Compound & Space group & System & Theory & Atomic volume [Å3/atom] & measured \\
\hline
orthorhombic V2NiPtSi2 & Pmn21 & - & r2SCAN & 13.4 & - \\
orthorhombic TiTaC & Pmn21 & - & r2SCAN & 13.5 & - \\
orthorhombic CaV4CoInSi & Pmma & - & r2SCAN & 17.1 & - \\
tetragonal W9C & P4/mnc & - & r2SCAN & 15.1 & - \\
hexagonal Si2Sb3 & P-6m2 & - & r²SCAN+rVV10 & 25.9 & - \\
triclinic Y2C3Sb & P1 & non-spin-polarized & r²SCAN+rVV10 & 18.3 & - \\
Mg3SiPN5 & P21 & - & r²SCAN+rVV10 & 10.7 & - \\
orthorhombic MnCu3AlB & Aem2 & - & r2SCAN & 12.4 & - \\
monoclinic Cu2W4O13 & C2/m & - & HSE06 & 13.7 & - \\
orthorhombic Sr2NiGa5Si & Ama2 & - & r2SCAN & 20.7 & - \\
orthorhombic FeGaB & Cmcm & - & r2SCAN & 10.3 & - \\
monoclinic OsSb2O7 & Cc & - & r²SCAN+rVV10 & 11.6 & - \\
triclinic Y2Zn2TaN5 & P1 & - & r2SCAN & 13.4 & - \\
tetragonal LuTaRu4Sn2 & I41/amd & - & r2SCAN & 16.4 & - \\
Mg2SiO4 & Cmmm & - & r2SCAN & 9.8 & Mg2SiO4 (Pnma): volume 10.33 Å³/atom (298 K, diffraction) \\
Pd5Te3 & C2 & - & r²SCAN+rVV10 & 20.5 & - \\
GaV2O4 & I41md & - & r²SCAN+U & 10.5 & - \\
monoclinic SrCeBiAuO6 & P2/m & - & r2SCAN & 14.8 & - \\
Fe2IrGa & P4/mmm & - & r2SCAN & 13.2 & - \\
Ir4Ge3 & P21/m & - & r2SCAN & 15.6 & - \\
monoclinic lithium iron arsenate & Pc & - & r²SCAN+U & 13.4 & - \\
orthorhombic MnV11N6H2 & Imm2 & - & r2SCAN & 9.5 & - \\
tetragonal K2SrRu2O7 & I4/mmm & - & r2SCAN & 13.4 & - \\
Sm2SiO5 & C2/c & - & r2SCAN & 14.1 & - \\